DFT results

Within r2SCAN+SOC, the (100) surface of Y2Pt2Bi (P4/mbm) (3.9 Å film) (remark: doubtful: it includes the strain energy of another functional's geometry) is found to have a surface energy of 1.23 J/m2. Within r2SCAN+rVV10, the B2 FeSi(1 1 0) surface (thickness t = 17.4 Å) is found to have a work function of 5.05 eV. A nanosheet of NbSn3S8 (C2/m) (2L) was studied in HSE06+D3(BJ), where its calculated band gap equals 0.00 eV. the Ir4CoAl5(1 1 0) surface (P4/mmm) (thickness t = 8.4 Å) was studied in HSE12s (remark: doubtful), where its work function equals 4.97 eV. Within MACE-MPA-0 (machine-learned potential), P(S) (site 2 of 3) in beta-LaS2 (1 of 32 replaced) is found to have a substitution energy of 0.45 eV. TiSiC2 (Pmc2_1) was studied in PET-MAD-S 1.6 (machine-learned potential), where its formation energy equals -0.29 eV/atom. Within DFT-PBEsol, the KHSe3(1 0 0) surface (P-1) (thickness t = 18.9 Å) is found to have an ionization potential of 4.74 eV. W(Bi) in BaBi2O6 (Fddd) (1 of 8 replaced) was studied in DFT-r2SCAN, where its substitution energy equals -5.51 eV. BaPdZn2 (Cmcm) was studied in DFT-PBEsol, where its formation energy equals -0.42 eV/atom. W(Mo)⁰ in Nb2W2MoC5 (P3m1) (40-atom cell, μi = μi(pure element)) was studied in DFT-r2SCAN, where its formation energy equals 0.00 eV. Within PBEsol+DMFT, Ti4CrWGa4 (P4/m) is found to have a largest lasting moment of a d shell in the paramagnet of 3.814 μB and a largest instantaneous moment of a d shell of 3.995 μB. the L21 NbCo2Ga(1 1 0) surface (thickness t = 4.2 Å) was studied in DFT-PBEsol, where its surface energy equals 2.16 J/m2. Within DFT-r2SCAN, Ca2ScCu9 (C2/m) is found to have a formation energy of -0.10 eV/atom. Within DFT-HSE06, the Co2PtNiCu4(11-20) surface (P3m1) (thickness t = 6.4 Å) is found to have a calculated band gap of 0.00 eV. Pd2SnSe3 (P-3m1) was studied in DFT-PBEsol, where its bulk modulus equals 67 GPa. Within DFT (LDA), MgS (P42/mnm) is found to have a volume of 23.2 Å³/atom. Experiment gives MgS (Fm-3m) a volume of 17.61 Å³/atom (diffraction). Within DFT-r2SCAN, the Ti3MoIr2(1 0 0) surface (Cmmm) (thickness t = 8.7 Å) is found to have a surface energy of 2.60 J/m2. The (001) surface of FePd3Cu (Cmcm) (7.7 Å film) was studied in DFT-HSE06, where its magnetic moment equals 0.85 μB/atom. the BaMg2(10-10) surface (P6_3/mmc) (thickness t = 11.3 Å) was studied in DFT (LDA) (remark: doubtful: it includes the strain energy of another functional's geometry), where its surface energy equals 0.72 J/m2. Within DFT-r2SCAN, Si(Al) (site 8 of 15) in Co4Al13 (Pnnm) (1 of 78 replaced) is found to have a density of states within about 0.4 eV of the Fermi level of 0.298 states/eV per atom. Within DFT-PBEsol, MnV5B8 (C2) is found to have a formation energy of -0.81 eV/atom. Within PET-OMat-S (machine-learned potential), Pd4Au5 (Immm) is found to have a shear modulus (Hill average) of 30.86 GPa, a Young's modulus (Hill average) of 86.65 GPa, a Poisson's ratio (Hill average) of 0.404, a longitudinal speed of sound in a polycrystal of 3.504 km/s, a transverse speed of sound in a polycrystal of 1.408 km/s and an elastic Debye temperature of 185.7 K. V(Ni)⁰ in CaNi3O4 (Pm-3n) (calculated in a cell of 32 atoms) was studied in DFT-PBEsol, where its density of states within about 0.4 eV of the Fermi level equals 0.539 states/eV per atom, its spin polarisation near the Fermi level equals -5.28 %, its net spin moment of the cell equals 0.448 μB and its largest spin moment on one atom equals 0.186 μB. Within DFT-PBEsol, Ta2Nb2CN3 (P-3m1) is found to have a bulk modulus of 321 GPa. La2NiAl4Ge2 (I4/mmm) was studied in r2SCAN+rVV10, where its formation energy equals -0.67 eV/atom. MgVN2 (R-3m) was studied in DFT-r2SCAN, where its volume equals 9.2 Å³/atom. Zr4CO (P2/m) was studied in DFT-r2SCAN, where its density of states within about 0.4 eV of the Fermi level equals 0.717 states/eV per atom. the BaPdSn(0 0 1) surface (P2_13) (thickness t = 10.6 Å) was studied in DFT-PBEsol, where its work function equals 3.33 eV. Within mBEEF, Ba3Hf2ZrO9 (P-3m1) is found to have a calculated widest gap near the Fermi level of 4.007 eV and a calculated gap between filled and empty levels of 4.007 eV. the SrSnS2(1 0 0) surface (P2_1/m) (thickness t = 4.2 Å) was studied in DFT-HSE06, where its calculated band gap equals 2.71 eV. the InSn2Sb(1 1 0) surface (I-42d) (thickness t = 4.6 Å) was studied in DFT-HSE06, where its electron affinity equals 4.11 eV. FeIr3Ag2Rh10 (Pmm2) (pair in the far arrangement) was studied in PET-OMat-S (machine-learned potential), where its interaction energy of the pair (negative for attraction) equals 0.282 eV.